{"formula": "zinc-blende ZnS", "sg": "F-43m", "expt.": "shear modulus 30.9 GPa (isotropic average of measured elastic constants), Young's modulus 75 GPa (zincblende), C11 98.1 GPa (zinc blende), C12 65 GPa (cubic, single crystal), C44 46.13 GPa (sphalerite, 298 K), Poisson's ratio 0.32 (polycrystal, 298 K, multispectral grade, vapor deposited)", "xc": "PET-OMAD-S (machine-learned potential)", "shear modulus (Hill average) [GPa]": 33.33, "Young's modulus (Hill average) [GPa]": 87.20, "elastic constant C11 [GPa]": 102.4, "elastic constant C12 [GPa]": 62.39, "elastic constant C44 [GPa]": 46.96, "Poisson's ratio (Hill average)": 0.308}
{"formula": "LuS", "sg": "Fm-3m", "case": "on the lattice of LaS", "xc": "MACE-MPA-0 (machine-learned potential)", "shear modulus (Hill average) [GPa]": 12.56, "Young's modulus (Hill average) [GPa]": 32.53, "elastic constant C11 [GPa]": 51.50, "elastic constant C12 [GPa]": 13.85, "elastic constant C44 [GPa]": 9.53, "Poisson's ratio (Hill average)": 0.295}
{"formula": "tetragonal CoCu2Al", "sg": "P4/mmm, tetragonal", "xc": "EAM (force field)", "remark": "doubtful: it relaxed to a cell whose proportions differ from the given one's by over 8%", "shear modulus (Hill average) [GPa]": 26.01, "Young's modulus (Hill average) [GPa]": 70.88, "Poisson's ratio (Hill average)": 0.362}
{"formula": "ScInN2", "sg": "R-3m", "case": "-1.2% biaxial strain in the (10-10) plane", "xc": "DFT (PBEsol)", "shear modulus (Hill average) [GPa]": 117.7, "Young's modulus (Hill average) [GPa]": 297.4, "energy relative to the unstrained cell [meV/atom]": 4.546, "mean in-plane stress, positive in tension [GPa]": -5.148, "Poisson's ratio (Hill average)": 0.263}
{"formula": "rutile SnO2", "sg": "P42/mnm", "case": "started as rutile", "expt.": "shear modulus 98 GPa (polycrystal, ultrasonic), Young's modulus 262 GPa (single crystal, Voigt-Reuss-Hill average of ultrasonic elastic constants), C11 261.7 GPa (single crystal), C12 177 GPa (single crystal, ultrasonic pulse superposition), C13 155.5 GPa (cassiterite (rutile structure), 298 K)", "xc": "DFT (PBEsol)", "shear modulus (Hill average) [GPa]": 88.18, "Young's modulus (Hill average) [GPa]": 229.5, "elastic constant C11 [GPa]": 230.4, "elastic constant C12 [GPa]": 163.1, "elastic constant C13 [GPa]": 144.3}
{"formula": "ilmenite-type MgSnO3", "sg": "R-3, rhombohedral", "xc": "PET-OMAD-S (machine-learned potential)", "shear modulus (Hill average) [GPa]": 76.17, "Young's modulus (Hill average) [GPa]": 195.1, "elastic constant C11 [GPa]": 282.6, "elastic constant C12 [GPa]": 122.3, "elastic constant C13 [GPa]": 83.01, "elastic constant C33 [GPa]": 215.4}
{"formula": "rock-salt PbTe", "sg": "Fm-3m", "expt.": "shear modulus 22 GPa (cubic, 293 K, polycrystal average from single-crystal data), Young's modulus 54.1 GPa (300 K, ultrasonic pulse-echo), C11 107.95 GPa (single crystal, 303.2 K), C12 7.7 GPa (single crystal, 298 K, adiabatic), C44 13.43 GPa (altaite, 298 K), Poisson's ratio 0.256 (isotropic average of measured elastic constants)", "xc": "DFT (PBEsol)", "shear modulus (Hill average) [GPa]": 27.12, "Young's modulus (Hill average) [GPa]": 67.75, "elastic constant C11 [GPa]": 125.6, "elastic constant C12 [GPa]": 4.72, "elastic constant C44 [GPa]": 14.79, "Poisson's ratio (Hill average)": 0.249}
{"formula": "monoclinic ordered TaAs0.25P0.75", "sg": "C2, monoclinic", "xc": "DFT (PBEsol)", "shear modulus (Hill average) [GPa]": 123.1, "Young's modulus (Hill average) [GPa]": 309.5, "highest zone-centre vibration of the computed cell [cm⁻¹]": 416.6, "energy of mixing from TaP and TaAs in the I41md structure [meV/atom]": 11.83, "Poisson's ratio (Hill average)": 0.257, "longitudinal speed of sound in a polycrystal [km/s]": 5.681}